Simulation summary

hexagonal Sc2TiO [P6_3/mmc], +2% (0001) biaxial strain by DFT (PBEsol) -> mean atomic volume 15.9 A^3/atom
SnTi3C2Se2 [P3m1] by DFT (PBEsol) -> mean atomic volume 14.8 A^3/atom
monoclinic C6H10Te6 [C2], at a pressure of 6 GPa by r2SCAN+D3(BJ) -> mean atomic volume 12.9 A^3/atom
triclinic Ga2TeSe2 [P1], -2.4% (001) biaxial strain by SevenNet-l3i5+D3(BJ) (machine-learned potential) -> mean atomic volume 25.8 A^3/atom [experimental value: unstrained Ga2TeSe2 (I41md): volume = 28.26 Å³/atom (diffraction)]
tetragonal Na2ZnSnSe4 [I-42m], at a pressure of 4 GPa by revTPSS -> mean atomic volume 21.2 A^3/atom
tetragonal Ba2ScSe4 [I4/mmm] by TM -> mean atomic volume 30.6 A^3/atom
trigonal FeCo9Pt2 [P3m1] by PET-OMat-S (machine-learned potential) -> mean atomic volume 11.9 A^3/atom
Hg5Zn2Se3Te4 [R3m] by DFT (PBEsol) -> mean atomic volume 30.2 A^3/atom
CsCl-type LaIn by hybrid DFT (HSE06) -> mean atomic volume 30.9 A^3/atom
orthorhombic AgAlS2 [Pna2_1] by HSE12s -> mean atomic volume 21.5 A^3/atom [experimental value: AgAlS2 (P3m1): volume = 18.14 Å³/atom (diffraction)]
hexagonal BaS [P6_3/mmc] by DFT-LDA -> mean atomic volume 30.7 A^3/atom [experimental value: BaS (Fm-3m): volume = 32.58 Å³/atom (diffraction)]
cubic Ne [Im-3m], +2% (001) biaxial strain by r2SCAN+D3(BJ) (remark: doubtful: two programs disagree under rVV10) -> mean atomic volume 17.6 A^3/atom
monoclinic MgCuGaTe3 [Cm] by DFT (PBEsol) -> mean atomic volume 28.9 A^3/atom
tetragonal Hg2MgSTe2 [I-4m2], -1% (110) biaxial strain by GAM -> mean atomic volume 34.0 A^3/atom
Hf3Zr3FeSb2 [P-62m] by DFT (PBEsol) -> mean atomic volume 20.3 A^3/atom
rhombohedral MgCdSeTe [R3m], -1% (10-10) biaxial strain by DFT (r2SCAN) -> mean atomic volume 30.4 A^3/atom
GeS2 [Fd-3m] by MACE-MPA-0 (machine-learned potential) -> mean atomic volume 19.9 A^3/atom [experimental value: GeS2 (I-42d): volume = 22.88 Å³/atom (diffraction)]
triclinic ZrTa3Pt2Ge4 [P1] by DFT (PBEsol) -> mean atomic volume 16.6 A^3/atom
tetragonal Fe2WCSn [P4/mmm], -2% (001) biaxial strain by DFT-LDA (remark: doubtful) -> mean atomic volume 11.8 A^3/atom
In2Ga3N5 [R3m] by DFT (r2SCAN) -> mean atomic volume 13.1 A^3/atom
Tl-2212 (Ba2CaCu2Tl2O8), at a pressure of 4 GPa by PET-MAD-S 1.6 (machine-learned potential) -> mean atomic volume 14.2 A^3/atom [experimental value: Ba2CaCu2Tl2O8 (I4/mmm) at ambient pressure: volume = 14.52 Å³/atom (diffraction)]
trigonal Cu2AuTe6 [P-31m] by DFT (r2SCAN) -> mean atomic volume 24.6 A^3/atom
monoclinic KC2N2I [C2/m] by hybrid DFT (HSE06) -> mean atomic volume 26.9 A^3/atom
orthorhombic CoMoIrRh [Pmmm] by DFT (PBEsol) -> mean atomic volume 13.2 A^3/atom